DFT results

According to MACE-MPA-0 (machine-learned potential), the (100) surface of In4GaAs5 (space group I-4m2) (4.2 Å film) has a surface energy of 0.4 J/m2. According to HSE, Sr at the Lu position (Sr_Lu) in zircon-type LuO4V (1 in 6) has a theoretical largest gap near EF of 4.088 eV, a theoretical highest occupied to lowest unoccupied eigenvalue gap of 0.000 eV, a net spin magnetization integrated over the cell of 1 μB and a max. atomic spin moment ms of 0.139 μB. As measured, undoped LuO4V (I41/amd) has a band gap of 3.79 eV (normal-incidence reflectance maximum). At the MACE-MPA-0 (machine-learned potential) level, C at the Ga position (C_Ga) in tetragonal AgGaS2 (1 in 8) shows a ΔE_sub of 4.8 eV. According to r²SCAN, Pb at the In position (Pb_In) in Al4GaIn2P7 (space group Imm2, No. 44) (1 in 4) has a cell length a of 3.955 Å, a unit cell dimension b of 27.86 Å, a lattice constant c of 5.634 Å, a ⟨dNN⟩ (dopant site, 4-fold coordination) of 2.691 Å and a volumetric strain based on volume per atom of 1.452 %. According to LDA, C at the N position (C_N) in Al3NZr5 (space group P6_3/mcm, No. 193) (1 in 4) has a density of states within about 0.4 eV of the Fermi energy of 0.737 states/eV per atom. According to rVV10, MgHg3Te4 (space group Pmn21) has a theoretical highest occupied to lowest unoccupied eigenvalue gap of 0.000 eV. According to LDA, Sb at the Te position (Sb_Te) in a sheet of Mo2SSe2Te (25% Sb) (remark: doubtful: the moment doesn't fit the electron count, so bands are partly filled on this k-mesh) has a theoretical largest gap near EF of 1.053 eV and a theoretical highest occupied to lowest unoccupied eigenvalue gap of 0.000 eV. At the r²SCAN level, a (11-20)-oriented AsGaInN surface (space group P3m1, No. 156) (5.6 Å film) shows a mean nearest-neighbor separation of 2.074 Å, a z_max − z_min of the slab's atomic positions of 4.566 Å and a shortest nearest-neighbor distance of 1.842 Å.